Calculated properties

1. Gd2SnSe5 [Pbam]: HSE06 computed least direct gap 0.15 eV
2. monoclinic MgMn9Co8Al18 [C2/m]: r2SCAN energy of formation -0.35 eV per atom
3. SmSbO4 [P21/c], (210) surface: r2SCAN surface energy 1.30 J/m²
4. rhombohedral SrNi2(AsO4)2 [R-3]: r2SCAN+U shear modulus 46 GPa, Young's modulus 113 GPa
5. orthorhombic SrLaInO4(110) surface [Pmc21]: r2SCAN surface energy 0.86 J/m²
6. chalcopyrite AgAlS2: HSE06+D3 computed band gap 3.29 eV [experimental value: band gap = 3.13 eV (single crystal, room-temperature gap)]
7. trigonal CdSb2O6 [P-31m]: r2SCAN+rVV10 density 6.57 g/cm³, energy above competing phases 5 meV/atom, cohesive energy 4.27 eV/atom
8. monoclinic Ca3WO6(010) surface [P21/c]: r2SCAN surface energy 1.13 J/m²
9. orthorhombic Y4TlS2(130) surface [Cmcm]: r2SCAN+rVV10 work function 3.23 eV
10. ZrAl3-type MgPd3: r2SCAN energy of formation -0.47 eV per atom
11. orthorhombic Bi2O2S [Pnnm], Sn dopant on a Bi site: r2SCAN, against HSE06's band edges defect's donor level, below the conduction-band bottom 0.35 eV, defect's acceptor level, above the valence-band top 1.23 eV, defect's deepest level, from the nearer band edge 0.35 eV
12. tetragonal Hf4ZrN5 [I4/m]: r2SCAN (remark: 100% if the elements aren't told apart) share of the equilibrium shape on its main form of face 67 %